{"formula": "Cu₄Pt₃Zn", "sg": "Immm", "xc": "r2SCAN meta-GGA", "computed band gap [eV]": 0.0}
{"formula": "STeZr", "sg": "Pm", "xc": "r²SCAN+rVV10", "computed band gap [eV]": 0.0}
{"formula": "CaPtSi", "sg": "P2₁/c", "xc": "HSE06 hybrid DFT", "computed band gap [eV]": 0.0}
{"formula": "C₁₃H₁₆O₃", "sg": "P2₁", "xc": "r²SCAN+rVV10", "computed band gap [eV]": 3.7}
{"formula": "AgBiCa", "sg": "P6₃mc", "xc": "HSE06 hybrid DFT", "computed band gap [eV]": 0.1}
{"formula": "YAgS2", "sg": "Pnma", "xc": "HSE06 hybrid DFT", "computed band gap [eV]": 1.8}
{"formula": "ordered Ba₀.₇₅Ca₀.₂₅Ag", "sg": "P4/mmm", "xc": "r2SCAN meta-GGA", "computed band gap [eV]": 0.0}
{"formula": "Er₃Na₃S₈Zr", "sg": "R3̄m", "xc": "HSE06 hybrid DFT", "remark": "4f levels left out", "computed band gap [eV]": 2.8}
{"formula": "LaSeF", "sg": "P63/mmc", "xc": "HSE06 hybrid DFT", "computed band gap [eV]": 3.1, "observed": "LaSeF (P4/nmm): band gap = 2.2 eV"}
{"formula": "CrF₄In", "sg": "C2/m", "xc": "HSE06 hybrid DFT", "computed band gap [eV]": 2.1}
{"formula": "BiF₈K₂", "sg": "C2/m", "xc": "r2SCAN meta-GGA", "computed band gap [eV]": 2.3}
{"formula": "Cs₂HfLa₂S₆", "sg": "C2/m", "xc": "HSE06 hybrid DFT", "computed band gap [eV]": 3.2}